(112) Y3Pd12Bi surface in #123
functional: r²SCAN
work function φ: 3.95 eV

Al4SnO7 in #31, interstitial Cl atom
functional: the study of a defect in DD-RSH-CAM (with r2SCAN's lattice and size correction)
donor ionisation energy E_C − E_D calculated with DD-RSH-CAM: 2.86 eV
acceptor charge transition level (CTL) of the defect above E_V in DD-RSH-CAM: 3.37 eV
deepest defect level from the nearest band edge (DD-RSH-CAM): 2.86 eV

Ti11O18 in #1
functional: r²SCAN
average volume per atom: 10.5 Å3/atom

ilmenite-type ZnTiO3 in R-3
functional: HSE06
calculated band gap E_g: 4.86 eV
experimental value: band gap = 3.1 eV

(101) thorium sesquiselenide surface in #62
functional: r²SCAN
surface energy: 0.60 J/m2

Hf4CN4 in #87, non-spin-polarized
functional: r²SCAN
formation energy: -1.61 eV atom⁻¹

(130) Ti11Co4Ga9 surface in #65
functional: r²SCAN
surface energy: 1.98 J/m2

ordered Cd0.875Zn0.125Te in #216, interstitial Li atom
functional: the study of a defect (r2SCAN+rVV10, against HSE06's band edges)
defect formation energy for a midgap Fermi level, minimized over the allowed atomic chemical potentials: 0.10 eV
interstitial formation energy at mid-gap (elemental reference): -1.15 eV

MgTi4N5 in #71
functional: r2SCAN+rVV10, Reuss's bound at 300 K
r2SCAN-calculated K_Reuss at 300 K: 260.2 GPa

Rb8Li8Mg7RuO16 in Cm
functional: r²SCAN
magnetic moment per atom: 0.00 μ_B/atom

VCr2C2 in Cmcm
functional: r2SCAN+rVV10
average volume per atom: 9.5 Å3/atom
experimental value: volume = 9.27 Å³/atom (diffraction)

(101) GaAl2N3 surface in #8
functional: HSE06, as a correction to r2SCAN+rVV10
ionization energy I from DFT-HSE06: 6.60 eV
EA (HSE06, most stable surface): 1.69 eV

ZnWO4 in P2/c, (010) surface
functional: r2SCAN+U
IP: 7.44 eV

La3SnN2 in C2/m
functional: HSE06
formation energy: -1.09 eV atom⁻¹

Zn2Al2O5 in #160
functional: HSE06
minimum vertical separation between the two lowest conduction bands near the CBM (HSE06, up to 5 eV): 1.72 eV

Ga2AlAsTe3 in #8
functional: r2SCAN+rVV10
formation energy: -0.42 eV atom⁻¹

Rh2Sn in Pnma, (210) surface
functional: RPBE
E_ads(H) from RPBE: -0.56 eV
E_ads(S) from RPBE: -1.66 eV
ΔE_H* − ΔE_S* (RPBE): 1.11 eV

tungsten(VI) oxide in #14, interstitial Li atom
functional: a hydrogen-like model (on r2SCAN's band mass)
remark: a hydrogen-like estimate
donor CTL below the CB minimum: 0.02 eV
deepest defect level measured from the nearest band edge: 0.02 eV

CoNiAs2 in P-3m1
functional: r²SCAN
average volume per atom: 13.8 Å3/atom

PtICl in P-1, (20-3) surface
functional: r2SCAN+rVV10
surface energy: 0.17 J/m2

orthorhombic lanthanum scandate in #62
functional: r2SCAN+rVV10
formation energy: -3.90 eV atom⁻¹

(100) Ti2Ni21B6 surface in #225, non-spin-polarized
functional: r²SCAN
surface energy: 2.80 J/m2

anti-Ruddlesden-Popper Ca4P2O
functional: HSE06
calculated band gap E_g: 2.05 eV

NaPb2Se3 in #71
functional: r2SCAN+rVV10
rigidity modulus: 20 GPa
Young's modulus E: 52 GPa

CaRhAs2 in #62
functional: r²SCAN
formation energy: -0.89 eV atom⁻¹

Bi2OF4 in #15
functional: HSE06
calculated band gap E_g: 5.70 eV

Heusler Cu2MnIn
functional: r²SCAN
maximum local magnetic moment: 3.98 μB
magnetization: 0.80 T
abs((N_↑ − N_↓)/(N_↑ + N_↓)) at E_F: 23 %
E(lowest non-FM order) − E(FM): 54 meV per magnetic atom
experimental value: saturation magnetisation = 0.77 T (0 K)

BaCuSe2 in P21/c
functional: HSE06
calculated smallest direct gap: 2.28 eV

BaHg3Cd8S12 in #1
functional: HSEsol
average volume per atom: 25.8 Å3/atom

(010) V4C3 surface in #65
functional: r²SCAN
surface energy: 2.23 J/m2

Ba2Ag2Te3 in #166
functional: r2SCAN+rVV10
magnetic moment per atom: 0.00 μ_B/atom

zinc metagermanate ilmenite, neutral vacancy on the O sublattice
functional: HSE06
vacancy-induced Δμ_tot: 0.00 μB